Fe4Al3Ge [P4/mmm, no. 123] by TM => magnetic moment 0.2 μB per atom
CoPtAg2Al4 [P4mm, no. 99] by PBEsol => theoretical Eg 0.0 eV
YO2 [P42/mnm, no. 136] by TPSS (remark: doubtful: it includes the strain energy of another functional's geometry) => total energy with respect to the C2/m structure 505.3 meV/atom
orthorhombic PbO, +1.6% strain applied along the [001] axis by rev-vdW-DF2 => E_strain 1.128 meV/atom, uniaxial tensile stress (negative in compression) 1.185 GPa
NiWO4 [P2/c, no. 13] by r²SCAN => effective mass of electrons 1.02 m_0
fluorite-type PbO2 by LDA => volume per atom 13 Å³ per atom [experiment: PbO2 (P42/mnm): volume 13.88 Å³/atom (diffraction)]
Fe6InGe [P4/mmm, no. 123] by r²SCAN => ρ 8.320 g cm⁻³, mean distance to the closest neighbouring atom 2.589 Å, lattice parameter along the a axis 3.768 Å, unit cell dimension c 7.343 Å, mean bond length between the In site and its 12 nearest neighbours 2.688 Å
C6H3F3 [C2/c, no. 15], at a pressure of 6 GPa by mBEEF => theoretical minimum direct band gap 4.568 eV
PbCdSnS3 [Imm2, no. 44] by PBEsol => volume per atom 23 Å³ per atom
SnPt4S3Se7 [P3m1, no. 156], (0001) in-plane biaxial strain of -2.25%, no out-of-plane cell relaxation by HSE06+D3 => mean distance to the closest neighbouring atom 2.471 Å, shortest bond length from Sn to its first coordination sphere 2.634 Å, longest Sn bond length in the first coordination shell 2.645 Å
Ta2MoSe4Te2 [P3m1] by optB88-vdW => theoretical Eg 0.0 eV
CSe2 [Pbcn, no. 60] by DD-r²SCANH => theoretical Eg 4.3 eV